How well do first-principles methods describe Na2NiO2 (Cmc21)?

Volume. Calculations give 11.89 Å³/atom with AM05, 12.01 Å³/atom with vdW-DF-cx, 11.61 Å³/atom with r²SCAN+U, 12.75 Å³/atom with MACE-MPA-0 (machine-learned potential), 11.7 Å³/atom with PBEsol, 12.04 Å³/atom with SevenNet-l3i5 (machine-learned potential), 11.48 Å³/atom with r²SCAN+rVV10, 11.46 Å³/atom with r²SCAN+U+rVV10, 11.63 Å³/atom with r2SCAN, 11.07 Å³/atom with HSE06+D3 and 12.19 Å³/atom with PBE. In the lab it is 11.84 Å³/atom (diffraction).